In experiments on SiO2 (P42/mnm), the volume is 7.75 Å³/atom (diffraction). We ran PBEsol on stishovite (SiO₂) and found that its V/N is 7.9 Å³/atom. We ran LDA on ordered Si₀.₅Ge₀.₂₅Sn₀.₂₅ (#115) and found that its V/N is 23.5 Å³/atom. In the lab, Ag (P63/mmc) at ambient pressure shows a volume of 17.81 Å³/atom (diffraction). We ran SCC-DFTB (tight binding) on hcp Ag (#194) (at a pressure of 3 GPa) and found that its V/N is 18.8 Å³/atom. When BaZn (#221) is calculated with revPBE+D3(BJ), the V/N is 32.8 Å³/atom. We ran PBE on GeSi3 (P-4m2) (+3.6% biaxial strain in the (110) plane) and found that its V/N is 22.2 Å³/atom. Experiment gives unstrained BAs (F-43m) a volume of 13.63 Å³/atom (diffraction). We ran GFN1-xTB (tight binding) on cubic BAs (F-43m) (-1.5% biaxial strain in the (001) plane) and found that its V/N is 12.8 Å³/atom. In the lab, unstrained LaCu2 (P6/mmm) shows a volume of 20.76 Å³/atom (diffraction). We ran r2SCAN on LaCu2 (P6/mmm) (+1.6% uniaxial strain along [0001]) and found that its V/N is 20.8 Å³/atom. As measured, Ti (P63/mmc) at ambient pressure has a volume of 17.64 Å³/atom (diffraction). When alpha-Ti (P63/mmc) (at 3 GPa) is calculated with PBEsol, the V/N is 16.3 Å³/atom. When Heusler ZrPd₂Al is calculated with LDA, the V/N is 15.9 Å³/atom. We ran PBEsol on cubic Laves phase SrRh₂ and found that its V/N is 18.5 Å³/atom. We ran LDA on L10 TiGa (#123) and found that its V/N is 14.6 Å³/atom. Experiment gives TiH2 (Fm-3m) a volume of 7.42 Å³/atom (diffraction). We ran MACE-MPA-0 (machine-learned potential) on δ-TiH2 (Fm-3m) and found that its V/N is 7.1 Å³/atom. When TaW₂N₃ (#187) is calculated with r2SCAN, the V/N is 10.4 Å³/atom. When GaBP₂ (#156) is calculated with PET-OMAD-S (machine-learned potential), the V/N is 15.5 Å³/atom. Experiment gives Li2Se (Fm-3m) a volume of 18.05 Å³/atom (diffraction). We ran r2SCAN on antifluorite Li₂Se and found that its V/N is 17.9 Å³/atom. As measured, Cu (Fm-3m) at ambient pressure has a volume of 11.81 Å³/atom (diffraction). We ran r2SCAN on Cu (at a pressure of 3 GPa) and found that its V/N is 11.2 Å³/atom.